DFT results

Formula; Space group; Functional; Remark; Cell volume per atom [A^3/atom]; experiment
AlCaMg; No. 189; PBEsol; -; 25.1; -
Y4Sc2O9; P21/c; PBEsol; -; 14.1; -
Y4InSe2S; I4/mmm; MS0; -; 24.8; -
cobalt antimonate; No. 162; r²SCAN; not the ground state; 11.5; CoSb2O6 (P42/mnm): volume 11.14 Å³/atom (diffraction)